1. calcium subnitride (Ca2N) (R-3m): r2SCAN0, Reuss's bound, as under hydrostatic pressure bulk modulus B_0 35 GPa; vs experimental value: bulk modulus = 48.9 GPa (powder, synchrotron XRD in a diamond anvil cell without pressure medium)
2. rock-salt rubidium chloride (Fm-3m): RPBE bulk modulus B_0 11 GPa; vs experimental value: bulk modulus = 16.21 GPa (NaCl structure, 298 K, from single-crystal elastic constants)
3. wurtzite copper(I) hydride: RPBE bulk modulus B_0 98 GPa; vs experimental value: bulk modulus = 72.5 GPa (298 K, DAC XRD compression)
4. berndtite (tin(IV) sulfide) (P-3m1): vdW-DF-cx, Reuss's bound, as under hydrostatic pressure bulk modulus B_0 24 GPa; vs experimental value: bulk modulus = 27.9 GPa
5. chalcopyrite zinc tin diphosphide (I-42d): DFT (r2SCAN) bulk modulus B_0 74 GPa; vs experimental value: bulk modulus = 69.4 GPa (chalcopyrite, 298 K)
6. Ni3V2O8 (Cmce): r2SCAN0 bulk modulus B_0 151 GPa; vs experimental value: bulk modulus = 139 GPa (kagome staircase, orthorhombic, 298 K, third-order Birch-Murnaghan fit, hydrostatic data up to 7.6 GPa, synchrotron powder XRD)
7. chalcopyrite silver gallium diselenide (I-42d): AM05 bulk modulus B_0 57 GPa; vs experimental value: bulk modulus = 65 GPa (chalcopyrite)
8. lillianite (Pb3Bi2S6): DFT (r2SCAN) bulk modulus B_0 48 GPa
9. hexagonal chromium(I) hydride (P63/mmc): DFT-PBEsol bulk modulus B_0 271 GPa; vs experimental value: bulk modulus = 248 GPa (298 K, DAC XRD compression)
10. YB6 (Pm-3m): rVV10 bulk modulus B_0 172 GPa; vs experimental value: bulk modulus = 165.9 GPa (cubic CaB6-type, 300 K, synchrotron X-ray diffraction in diamond anvil cell)
11. MnP-type nickel monosilicide: r2SCANh bulk modulus B_0 188 GPa; vs experimental value: bulk modulus = 165 GPa (powder, 300 K, synchrotron X-ray diffraction in a diamond anvil cell)
12. rock-salt rubidium fluoride (Fm-3m): HSE06+D3 bulk modulus B_0 32 GPa; vs experimental value: bulk modulus = 27 GPa (rocksalt, adiabatic)
13. half-Heusler TiNiSn (F-43m): revPBE+D3 bulk modulus B_0 140 GPa; vs experimental value: bulk modulus = 124.9 GPa
14. Ti3AlC2 (P63/mmc): BEEF-vdW bulk modulus B_0 159 GPa; vs experimental value: bulk modulus = 165 GPa (sound velocities)
15. natalyite (NaVSi2O6): PBE0 bulk modulus B_0 121 GPa; vs experimental value: bulk modulus = 114.7 GPa (single crystal, single-crystal XRD in diamond-anvil cell to 11 GPa)
16. rock-salt barium monoxide: r2SCAN+D4 bulk modulus B_0 77 GPa; vs experimental value: bulk modulus = 72 GPa (rock salt, 280 K, adiabatic, Hill average of single-crystal constants, ultrasonic pulse)
17. tungsten tetraboride (WB4) (P63/mmc): PBEsol, Reuss's bound at 300 K, on the crystal relaxed again in that bulk modulus B_0 288 GPa; vs experimental value: WB4 (hexagonal hP10, P63/mmc): bulk modulus = 262.5 GPa (single crystal, 295 K, single-crystal X-ray diffraction under pressure to 54 GPa)
18. HfB2O5 (P21/c): r2SCAN0 bulk modulus B_0 254 GPa; vs experimental value: bulk modulus = 223 GPa (single crystal, synchrotron single-crystal X-ray diffraction in a diamond anvil cell)
19. wurtzite cadmium(II) sulfide (P63mc): hybrid DFT (HSE06) bulk modulus B_0 59 GPa; vs experimental value: bulk modulus = 62.6 GPa (wurtzite)
20. chromium gallium carbide (Cr2GaC) (P63/mmc): DFT (LDA) bulk modulus B_0 217 GPa; vs experimental value: bulk modulus = 188 GPa (powder, synchrotron XRD in a diamond anvil cell to 50 GPa)
21. chalcopyrite AGS (I-42d): DFT (r2SCAN) bulk modulus B_0 68 GPa; vs experimental value: bulk modulus = 66.8 GPa
22. theta-CuAl2 (I4/mcm): DFT (r2SCAN) bulk modulus B_0 115 GPa; vs experimental value: bulk modulus = 117 GPa (powder, equation of state fit)
23. perovskite potassium tantalum oxide: HSEsol bulk modulus B_0 223 GPa; vs experimental value: bulk modulus = 230 GPa
24. BiCuOSe (P4/nmm): SCAN bulk modulus B_0 84 GPa; vs experimental value: bulk modulus = 83 GPa (powder, synchrotron XRD in diamond anvil cell)
25. alpha-moly disilicide (I4/mmm): r2SCANh bulk modulus B_0 229 GPa; vs experimental value: bulk modulus = 193.5 GPa (tetragonal, about 96% dense, 6.041 g/cc)
26. spinel tricobalt tetraoxide: DFT-PBE bulk modulus B_0 206 GPa; vs experimental value: bulk modulus = 190 GPa
27. indium(III) antimonide (InSb): DFT (r2SCAN) bulk modulus B_0 43 GPa; vs experimental value: bulk modulus = 48.1 GPa (single crystal, 0 K, ultrasonic pulses)
28. rock-salt hafnium monocarbide (Fm-3m): HSEsol bulk modulus B_0 258 GPa; vs experimental value: bulk modulus = 241 GPa (298 K)
29. Nb2AlC MAX phase (P63/mmc): rev-vdW-DF2 bulk modulus B_0 180 GPa; vs experimental value: bulk modulus = 165 GPa (sound velocities)
30. fcc Ca (Fm-3m): optB86b-vdW bulk modulus B_0 17 GPa; vs experimental value: bulk modulus = 17.6 GPa
31. Ba2YCu3O7 (Pmmm): RPBE bulk modulus B_0 89 GPa; vs experimental value: bulk modulus = 70.8 GPa (295 K, bulk YBCO with microcracks)
32. BaTiSi3O9 (P-6c2): r2SCAN+D3 bulk modulus B_0 123 GPa; vs experimental value: bulk modulus = 117.9 GPa (benitoite, low-pressure hexagonal, single crystal, single-crystal X-ray diffraction compression)